Simulation summary

| crystal | space group | case | functional | remark | result | experiment |
|---|---|---|---|---|---|---|
| InGa2Te3 | - | sheet | r²SCAN-L | - | calculated widest gap in the density of states around E<sub>F</sub> 1.641 eV; calculated HOMO-LUMO energy gap ΔE<sub>HL</sub> 1.641 eV | - |
| orthorhombic GaAl<sub>6</sub>N<sub>7</sub> | Imm2 | - | hybrid DFT (HSE06) | - | calculated widest gap in the density of states around E<sub>F</sub> 4.350 eV; calculated HOMO-LUMO energy gap ΔE<sub>HL</sub> 4.350 eV | - |
| Ge6SSeTe4 | P3m1, no. 156 | - | hybrid DFT (HSE06) | - | calculated widest gap in the density of states around E<sub>F</sub> 0.626 eV; calculated HOMO-LUMO energy gap ΔE<sub>HL</sub> 0.626 eV | - |
| monoclinic InAl<sub>3</sub>P<sub>4</sub> | Pm | neutral indium on the phosphorus site (site 1 of 4), 32-atom supercell | hybrid DFT (HSE06) | doubtful | calculated widest gap in the density of states around E<sub>F</sub> 0.597 eV | - |
| tetragonal NiTaO<sub>4</sub> | I4<sub>1</sub>md | - | hybrid DFT (HSE06) | - | calculated widest gap in the density of states around E<sub>F</sub> 2.009 eV; calculated HOMO-LUMO energy gap ΔE<sub>HL</sub> 2.009 eV; maximum site-projected spin moment 1.073 Bohr magnetons | - |
| trigonal RbKPb<sub>2</sub>As<sub>2</sub> | P3m1 | substitutional cesium impurity at the rubidium site, 1 out of 4 | HSEsol | - | calculated widest gap in the density of states around E<sub>F</sub> 0.623 eV; calculated HOMO-LUMO energy gap ΔE<sub>HL</sub> 0.623 eV | - |
| cubic MgZn<sub>3</sub>S<sub>4</sub> | P-43m | substitutional gold impurity at the zinc site, 1 out of 12 | r²SCAN+D3(BJ)+SOC | - | calculated widest gap in the density of states around E<sub>F</sub> 2.334 eV; calculated HOMO-LUMO energy gap ΔE<sub>HL</sub> 0.000 eV | Zn0.75Mg0.25S (alloy, P63mc): band gap = 3.95 eV (film, 300 K, optical transmission) |
| rhombohedral BiInF<sub>6</sub> | R-3 | - | hybrid DFT (HSE06) | - | calculated widest gap in the density of states around E<sub>F</sub> 5.755 eV; calculated HOMO-LUMO energy gap ΔE<sub>HL</sub> 5.755 eV | - |
| rhombohedral InGa<sub>5</sub>Sb<sub>6</sub> | R3 | - | hybrid DFT (HSE06) | - | calculated widest gap in the density of states around E<sub>F</sub> 0.533 eV; calculated HOMO-LUMO energy gap ΔE<sub>HL</sub> 0.533 eV | - |
| monoclinic BaP<sub>2</sub>O<sub>4</sub>H<sub>4</sub> | P2/c | neutral oxygen-site vacancy, 44-atom supercell | DD-RSH-CAM | - | calculated widest gap in the density of states around E<sub>F</sub> 6.727 eV; calculated HOMO-LUMO energy gap ΔE<sub>HL</sub> 6.727 eV | - |
| rhombohedral Cd<sub>7</sub>HgS<sub>7</sub>Se | R3m | neutral sulfur-site vacancy (site 1 of 7), 48-atom supercell | hybrid DFT (HSE06) | - | calculated widest gap in the density of states around E<sub>F</sub> 1.156 eV; calculated HOMO-LUMO energy gap ΔE<sub>HL</sub> 1.156 eV | - |
| monoclinic Mg<sub>3</sub>Cd<sub>2</sub>HgS<sub>6</sub> | Cm | substitutional gold impurity at the cadmium site (site 2 of 2), 1 out of 6 | DFT-LDA | - | calculated widest gap in the density of states around E<sub>F</sub> 1.102 eV; calculated HOMO-LUMO energy gap ΔE<sub>HL</sub> 0.000 eV | - |
| orthorhombic HfSn<sub>3</sub>O<sub>8</sub> | Immm | - | mBJ | - | calculated widest gap in the density of states around E<sub>F</sub> 3.646 eV; calculated HOMO-LUMO energy gap ΔE<sub>HL</sub> 3.646 eV | - |
| monoclinic CdZn<sub>5</sub>Se<sub>4</sub>Te<sub>2</sub> | Cm | - | ωB97X | - | calculated widest gap in the density of states around E<sub>F</sub> 6.087 eV; calculated HOMO-LUMO energy gap ΔE<sub>HL</sub> 6.087 eV | - |
| 1T-PtS<sub>2</sub> | - | substitutional palladium impurity at the platinum site, 1 out of 9 | HISS | - | calculated widest gap in the density of states around E<sub>F</sub> 1.222 eV; calculated HOMO-LUMO energy gap ΔE<sub>HL</sub> 1.222 eV | undoped PtS2 (P-3m1): band gap = 0.95 eV (layer-type structure) |
| tetragonal NaBe<sub>4</sub>As<sub>3</sub> | P4/mmm | substitutional mercury impurity at the sodium site, 1 out of 8 | r²SCAN+D3(BJ)-ATM | - | calculated widest gap in the density of states around E<sub>F</sub> 0.599 eV; calculated HOMO-LUMO energy gap ΔE<sub>HL</sub> 0.000 eV | - |
| Sr2Hf3S8 | C2/m | Se substituting for S (site 2 of 3), 1 in 16 | hybrid DFT (HSE06) | - | calculated widest gap in the density of states around E<sub>F</sub> 2.526 eV; calculated HOMO-LUMO energy gap ΔE<sub>HL</sub> 2.526 eV | - |
| monoclinic Ga<sub>5</sub>AlN<sub>6</sub> | Pm | - | optB88-vdW | - | calculated widest gap in the density of states around E<sub>F</sub> 2.113 eV; calculated HOMO-LUMO energy gap ΔE<sub>HL</sub> 2.113 eV | - |
| orthorhombic Zn<sub>3</sub>Se<sub>2</sub>Te | Imm2 | substitutional arsenic impurity at the selenium site, 1 out of 10 | DFT-LDA | - | calculated widest gap in the density of states around E<sub>F</sub> 0.848 eV; calculated HOMO-LUMO energy gap ΔE<sub>HL</sub> 0.000 eV | - |
| orthorhombic GaAl<sub>6</sub>P<sub>2</sub>As<sub>5</sub> | Imm2 | - | DFT (PBEsol) | - | calculated widest gap in the density of states around E<sub>F</sub> 1.308 eV; calculated HOMO-LUMO energy gap ΔE<sub>HL</sub> 1.308 eV | - |
| trigonal ScAl<sub>5</sub>N<sub>6</sub> | P31m | - | hybrid DFT (HSE06) | - | calculated widest gap in the density of states around E<sub>F</sub> 5.246 eV; calculated HOMO-LUMO energy gap ΔE<sub>HL</sub> 5.246 eV | - |
| orthorhombic Ca<sub>4</sub>NBiSe | Cmcm | neutral calcium-site vacancy (site 3 of 3), 28-atom supercell | hybrid DFT (HSE06) | - | calculated widest gap in the density of states around E<sub>F</sub> 1.590 eV; calculated HOMO-LUMO energy gap ΔE<sub>HL</sub> 0.000 eV | - |
| Ga3AlN4 | Pmm2 | C substituting for N (next to 1 Al and 3 Ga), 1 in 16 | r²SCAN+D3(BJ)-ATM | - | calculated widest gap in the density of states around E<sub>F</sub> 1.858 eV; calculated HOMO-LUMO energy gap ΔE<sub>HL</sub> 0.212 eV | Al0.25Ga0.75N (alloy, amorphous): optical gap = 4.1 eV (film, from transmission cutoff near 300 nm, UV-visible transmission) |
| hexagonal Bi<sub>2</sub>Ge<sub>3</sub>O<sub>9</sub> | P6<sub>3</sub>/m | - | hybrid DFT (HSE06) | - | calculated widest gap in the density of states around E<sub>F</sub> 4.528 eV; calculated HOMO-LUMO energy gap ΔE<sub>HL</sub> 4.528 eV | - |